Computed values

In4S5Se in C2 by GGA-PBE -> mean atomic volume 23.4 Å³ per atom
ordered Sn0.5Si0.5C in P3m1, -2.25% biaxial strain in the (0001) plane by LDA -> mean atomic volume 12.1 Å³ per atom
Hf2TiCr2Ge3 in Cmcm by GGA-PBE -> mean atomic volume 16.7 Å³ per atom
zinc-blende BP by r2SCAN+D3(BJ) -> mean atomic volume 11.5 Å³ per atom [expt.: volume 11.77 Å³/atom (diffraction)]